Simulation summary

1. F₂O₃Te₂ (#2): HSE06+D3(BJ) E_onset (α = 10 μm⁻¹) 4.970 eV, reflectance at 589 nm 11.71 %, optical constant n at 589 nm 2.041, imaginary refractive index (589 nm) 0.000, optical constant n at 193 nm 2.187, imaginary refractive index (193 nm) 1.124
2. SnS2O8 (C2/m): rev-vdW-DF2 E_onset (α = 10 μm⁻¹) 3.866 eV, reflectance at 589 nm 8.818 %, optical constant n at 589 nm 1.845, imaginary refractive index (589 nm) 0.000, optical constant n at 193 nm 1.973, imaginary refractive index (193 nm) 0.271
3. Ag₂BeGeSTe₃ (#1): HSE06 hybrid DFT E_onset (α = 10 μm⁻¹) 2.115 eV, reflectance at 589 nm 34.08 %, optical constant n at 589 nm 3.753, imaginary refractive index (589 nm) 0.427, optical constant n at 193 nm 2.096, imaginary refractive index (193 nm) 1.931
4. Kr (#166): DD-r2SCANH E_onset (α = 10 μm⁻¹) 12.33 eV, reflectance at 589 nm 2.319 %, optical constant n at 589 nm 1.359, imaginary refractive index (589 nm) 0.000, optical constant n at 193 nm 1.402, imaginary refractive index (193 nm) 0.000; vs experimental value: Kr (solid, Fm-3m): refractive index 1.367 (at 589 nm, 67 K)
5. SeTeZr (#24), -0.5% uniaxial strain along [010]: GW (G0W0 from HSE06) E_onset (α = 10 μm⁻¹) 2.773 eV, reflectance at 589 nm 22.15 %, optical constant n at 589 nm 2.778, imaginary refractive index (589 nm) 0.000, optical constant n at 193 nm 1.460, imaginary refractive index (193 nm) 1.523
6. Ge₃PbTe₄ (#6): GW (G0W0 from r2SCAN) (remark: doubtful: the cells may differ in a second way, such as a distortion that only some of them made, so their differences needn't come from the stated change) E_onset (α = 10 μm⁻¹) 1.214 eV, reflectance at 589 nm 55.24 %, optical constant n at 589 nm 5.230, imaginary refractive index (589 nm) 2.815, optical constant n at 193 nm 0.835, imaginary refractive index (193 nm) 1.994
7. CaBi2HfO6 (P-6m2): r2SCAN meta-GGA E_onset (α = 10 μm⁻¹) 3.155 eV, reflectance at 589 nm 18.58 %, optical constant n at 589 nm 2.513, imaginary refractive index (589 nm) 0.062, optical constant n at 193 nm 2.097, imaginary refractive index (193 nm) 1.309
8. HfLaO₆Sb (#149), +1% biaxial strain in the (11-20) plane, other dimensions held: PBEsol0 E_onset (α = 10 μm⁻¹) 6.521 eV, reflectance at 589 nm 8.984 %, optical constant n at 589 nm 1.856, imaginary refractive index (589 nm) 0.000, optical constant n at 193 nm 2.372, imaginary refractive index (193 nm) 0.097
9. CsN₂Sb (#227): TASK E_onset (α = 10 μm⁻¹) 2.831 eV, reflectance at 589 nm 15.41 %, optical constant n at 589 nm 2.273, imaginary refractive index (589 nm) 0.188, optical constant n at 193 nm 1.879, imaginary refractive index (193 nm) 0.446
10. Ag₂CaS₂ (#164), at 10 GPa: HSE03 E_onset (α = 10 μm⁻¹) 3.722 eV, reflectance at 589 nm 22.56 %, optical constant n at 589 nm 2.802, imaginary refractive index (589 nm) 0.132, optical constant n at 193 nm 2.468, imaginary refractive index (193 nm) 1.774
11. BaO₇Si₂Zn₂ (#63), +3% shear strain between [100] and [001]: r2SCAN meta-GGA E_onset (α = 10 μm⁻¹) 5.790 eV, reflectance at 589 nm 6.940 %, optical constant n at 589 nm 1.715, imaginary refractive index (589 nm) 0.000, optical constant n at 193 nm 1.938, imaginary refractive index (193 nm) 0.250
12. AgO₂Sb (#28): rev-vdW-DF2 E_onset (α = 10 μm⁻¹) 2.278 eV, reflectance at 589 nm 27.43 %, optical constant n at 589 nm 3.169, optical constant n at 193 nm 1.871, imaginary refractive index (193 nm) 1.296
13. BeMnS₂ (#122), at 4.5 GPa: DFT (PBEsol) E_onset (α = 10 μm⁻¹) 1.727 eV, reflectance at 589 nm 35.30 %, optical constant n at 589 nm 3.383, imaginary refractive index (589 nm) 1.306, optical constant n at 193 nm 2.091, imaginary refractive index (193 nm) 1.206
14. CdGaN₃Si (#9), on the lattice of ZnGaSiN3: HSE06 hybrid DFT E_onset (α = 10 μm⁻¹) 5.076 eV, reflectance at 589 nm 13.66 %, optical constant n at 589 nm 2.172, imaginary refractive index (589 nm) 0.000, optical constant n at 193 nm 2.665, imaginary refractive index (193 nm) 0.539
15. AlIn₄P₄Sb (#44), +1.5% biaxial strain in the (001) plane: DFT (PBEsol) E_onset (α = 10 μm⁻¹) 1.822 eV, reflectance at 589 nm 38.51 %, optical constant n at 589 nm 4.108, optical constant n at 193 nm 1.030, imaginary refractive index (193 nm) 2.352
16. F₆GaInPb (#149): DFT (PBEsol) E_onset (α = 10 μm⁻¹) 3.593 eV, reflectance at 589 nm 9.199 %, optical constant n at 589 nm 1.871, imaginary refractive index (589 nm) 0.000, imaginary refractive index (193 nm) 0.660
17. SeSn₂Te (#8), on the lattice of Pb2SeTe: HSE06 hybrid DFT E_onset (α = 10 μm⁻¹) 1.528 eV, reflectance at 589 nm 50.55 %, optical constant n at 589 nm 5.298, imaginary refractive index (589 nm) 1.785, optical constant n at 193 nm 0.942, imaginary refractive index (193 nm) 1.950
18. anatase O₂Ti, -1% uniaxial strain along [100]: revM06 E_onset (α = 10 μm⁻¹) 6.214 eV, reflectance at 589 nm 12.76 %, optical constant n at 589 nm 2.111, imaginary refractive index (589 nm) 0.000, optical constant n at 193 nm 2.944, imaginary refractive index (193 nm) 0.280; vs experimental value: unstrained O2Ti (anatase, I41/amd): refractive index 2.52
19. Al₂As₃Ga₂N (#115), +2.25% biaxial strain in the (001) plane, other dimensions held: HSE06 hybrid DFT E_onset (α = 10 μm⁻¹) 2.046 eV, reflectance at 589 nm 31.98 %, optical constant n at 589 nm 3.505, imaginary refractive index (589 nm) 0.562, optical constant n at 193 nm 1.803, imaginary refractive index (193 nm) 2.785
20. Br₃Cl₄Cs₄Ge₂I (#38): DFT (PBEsol) (remark: doubtful: the k-mesh, or the interpolation on it, may be too coarse) E_onset (α = 10 μm⁻¹) 1.776 eV, reflectance at 589 nm 14.55 %, optical constant n at 589 nm 1.912, imaginary refractive index (589 nm) 0.685
21. tetragonal BiBrO: evGW0@r2SCAN E_onset (α = 10 μm⁻¹) 5.029 eV, reflectance at 589 nm 16.78 %, optical constant n at 589 nm 2.388, imaginary refractive index (589 nm) 0.000, optical constant n at 193 nm 3.483, imaginary refractive index (193 nm) 1.689; vs experimental value: BiBrO (layered BiBrO, P4/nmm): refractive index 2.2 (nanostructure, at 1550 nm, in the basal plane, spectral ellipsometry)
22. CaMo₂O₈Pb (#82): r2SCAN50 E_onset (α = 10 μm⁻¹) 6.884 eV, reflectance at 589 nm 10.55 %, optical constant n at 589 nm 1.962, imaginary refractive index (589 nm) 0.000, optical constant n at 193 nm 2.422, imaginary refractive index (193 nm) 0.000
23. S₃Sb₂ (#167), at 1.5 GPa: HSEsol E_onset (α = 10 μm⁻¹) 2.226 eV, reflectance at 589 nm 38.56 %, optical constant n at 589 nm 4.273, imaginary refractive index (589 nm) 0.126, optical constant n at 193 nm 1.267, imaginary refractive index (193 nm) 2.504; vs experimental value: S3Sb2 (amorphous) at ambient pressure: refractive index 3.148 (at 633 nm, ellipsometry)
24. LaLu2TaO7 (Cmcm): DFT (PBEsol) E_onset (α = 10 μm⁻¹) 4.208 eV, reflectance at 589 nm 15.90 %, optical constant n at 589 nm 2.326, imaginary refractive index (589 nm) 0.000, optical constant n at 193 nm 2.240
25. ilmenite-type ZnGeO3 (R-3): HSE06 hybrid DFT E_onset (α = 10 μm⁻¹) 5.587 eV, reflectance at 589 nm 9.711 %, optical constant n at 589 nm 1.905, imaginary refractive index (589 nm) 0.000, optical constant n at 193 nm 2.170, imaginary refractive index (193 nm) 0.251
26. HgSe₃Te₃Zn₅ (#156), at 0.5 GPa: DFT (PBEsol) E_onset (α = 10 μm⁻¹) 2.462 eV, reflectance at 589 nm 28.94 %, optical constant n at 589 nm 3.303, imaginary refractive index (589 nm) 0.281, optical constant n at 193 nm 1.629, imaginary refractive index (193 nm) 2.427
27. Hf₂S₅SeTi (#156), on the lattice of Hf2SnS5Se: r2SCAN+D3(BJ) E_onset (α = 10 μm⁻¹) 1.852 eV, reflectance at 589 nm 35.22 %, optical constant n at 589 nm 3.765, imaginary refractive index (589 nm) 0.736, optical constant n at 193 nm 2.027, imaginary refractive index (193 nm) 1.571
28. B₃Ca₅FO₉ (#8), +6.75% shear strain between [100] and [010]: HSE06 hybrid DFT E_onset (α = 10 μm⁻¹) 7.883 eV, reflectance at 589 nm 5.898 %, optical constant n at 589 nm 1.641, imaginary refractive index (589 nm) 0.000, optical constant n at 193 nm 1.851, imaginary refractive index (193 nm) 0.002
29. AlBCu₂S₄ (#42): HSE06 hybrid DFT E_onset (α = 10 μm⁻¹) 4.211 eV, reflectance at 589 nm 18.44 %, optical constant n at 589 nm 2.505, imaginary refractive index (589 nm) 0.000, optical constant n at 193 nm 2.913, imaginary refractive index (193 nm) 1.204
30. PbS₄Te₂Zn₅ (#146): GW (G0W0 from r2SCAN) E_onset (α = 10 μm⁻¹) 3.627 eV, reflectance at 589 nm 20.41 %, optical constant n at 589 nm 2.648, imaginary refractive index (589 nm) 0.000, optical constant n at 193 nm 2.324, imaginary refractive index (193 nm) 1.969
31. AgAlO₂ (#33), -0.5% biaxial strain in the (001) plane: r2SCAN meta-GGA E_onset (α = 10 μm⁻¹) 4.132 eV, reflectance at 589 nm 11.44 %, optical constant n at 589 nm 2.015, imaginary refractive index (589 nm) 0.102, optical constant n at 193 nm 2.084, imaginary refractive index (193 nm) 0.547
32. Ga₂S₂SeTeZn (#1), +0.8% uniaxial strain along [001]: HSE06 hybrid DFT E_onset (α = 10 μm⁻¹) 3.338 eV, reflectance at 589 nm 20.51 %, optical constant n at 589 nm 2.656, imaginary refractive index (589 nm) 0.000, optical constant n at 193 nm 2.595, imaginary refractive index (193 nm) 1.909